Simulation summary

With r²SCAN+SOC, we obtain for LaInSi$_{2}$ (space group #164) (-4.5% biaxial strain in (11-20), no Poisson relaxation) a near-Fermi-level density of states (DOS, window half-width ≈ 0.2 eV) of 0.271 states/eV per atom, an elastic strain energy of 53.84 meV atom⁻¹ and an average in-plane stress (σ$_{xx}$ + σ$_{yy}$)/2 (tensile > 0) of -8.960 GPa.

Calculations on Cs$_{2}$Rb$_{2}$OI$_{2}$ (space group #139) with r2SCAN yield an average electron effective mass of 0.36 m_0.

Calculations on WSnO$_{4}$ (space group #52) with r2SCAN (remark: without LO-TO splitting) yield a highest optical phonon frequency at Γ of 975 cm^-1. As measured, it has a highest zone-centre phonon of 778 cm⁻¹ (powder, micro-Raman spectroscopy).

Calculations on NiAuIn$_{2}$ (space group #164) with HSE06 (remark: without LO-TO splitting) yield a highest optical phonon frequency at Γ of 219 cm^-1.

With BEEF-vdW, we obtain for In3AlSb2As2 (space group R3m) (+2.4% biaxial strain in the (0001) plane) a calculated VBM–CBM gap of 0.00 eV.

With PBEsol, we obtain for GaAlTeSSe (space group P1) a frequency of the highest optical mode at Γ in the computed cell of 465.7 cm^-1 and an excess enthalpy over a mechanical mixture of Cm GaAlS$_{2}$Se and Cm GaAlTe$_{2}$Se of 9.709 meV atom⁻¹.

With HSE06, we obtain for SnGe3O4 (space group P1) (+0.75% biaxial strain in the (001) plane) a calculated VBM–CBM gap of 2.44 eV.

Calculations on AlBN$_{2}$ (space group #160) with r2SCAN yield a lowest optical phonon frequency at Γ (imaginary shown as negative) of 167.7 cm^-1, a lattice thermal conductivity (κ$_{xx}$ + κ$_{yy}$ + κ$_{zz}$)/3 at 300 K of 33.62 W/(m·K), a basal-plane (⊥ c) lattice thermal conductivity at T = 300 K of 35.04 W/(m·K) and a mean κ$_{lat}$ of the monoisotopic crystal at T = 300 K of 34.16 W/(m·K).

Calculations on Sr4Au2N (space group I4/mmm) with PBEsol yield a c$_{33}$ of 69.60 GPa, a c$_{44}$ of 12.81 GPa, a ν (Hill average) of 0.307, a v$_{L}$ (polycrystal) of 3.186 km/s, a polycrystalline transverse sound velocity of 1.682 km/s and a Debye temperature from elastic constants of 183.2 K.

With B3PW91, we obtain for Na$_{2}$ScInCl$_{6}$ (space group #146) (lattice parameters set to Na$_{2}$ScInBr$_{6}$ values) a calculated VBM–CBM gap of 4.79 eV.

With rSCAN, we obtain for Ta$_{3}$W$_{2}$Mo (space group #123) a calculated VBM–CBM gap of 0.00 eV.

With HISS, we obtain for WAg$_{5}$ (space group #155) a lowest optical phonon frequency at Γ (imaginary shown as negative) of 47.14 cm^-1.

With rVV10, we obtain for SrAuZnGa$_{2}$ (space group #119) a near-Fermi-level density of states (DOS, window half-width ≈ 0.2 eV) of 0.461 states/eV per atom.

With PBEsol, we obtain for Al$_{3}$InP$_{3}$Sb (space group #25) an average electron effective mass of 0.29 m_0.

Calculations on CsRbIn$_{2}$I$_{6}$ (space group #8) with TASK yield a calculated VBM–CBM gap of 3.18 eV.

Calculations on RbCdInBr$_{6}$ (space group #149) with SevenNet-l3i5 (machine-learned potential) yield a volume per atom of 38.8 A^3/atom.